Calculated properties

Bi2CsF7 [#65] (+1.5% [001] uniaxial strain) was studied in r2SCAN+D4, where its calculated band gap equals 4.0 eV.
BiScO3 [R3c] was studied in HSE06, where its volume equals 14 Å³ per atom. In the lab, BiScO3 (C2) shows a volume of 13.73 Å³/atom (diffraction).
Within DD-r2SCANH, CF4 phase II (external pressure of 1 GPa) is found to have a calculated smallest direct gap of 17.34 eV.
Within r²SCAN, MnSr2SeO6 [#87] (remark: not the ground state) is found to have a magnetic moment of 0.3 μB per atom.
Pb3C2Ge [Imm2] was studied in HSE06, where its formation energy equals 1.2 eV per atom.
AlIrTa [#107] was studied in PBEsol, where its density of states within about 0.2 eV of the Fermi level equals 0.601 states/eV per atom, its mean Fermi velocity equals 4.149 10⁵ m/s, its shear modulus (Hill average) equals 116.6 GPa, its Young's modulus (Hill average) equals 298.0 GPa, its elastic constant C11 equals 419.4 GPa and its elastic constant C12 equals 103.9 GPa.
Within PBEsol, Hf2N2Se [#194] is found to have an elastic Debye temperature of 368.5 K.
Within r2SCAN-L, β-MoB2 [R-3m] (at 10 GPa) is found to have a density of states within about 0.2 eV of the Fermi level of 0.314 states/eV per atom.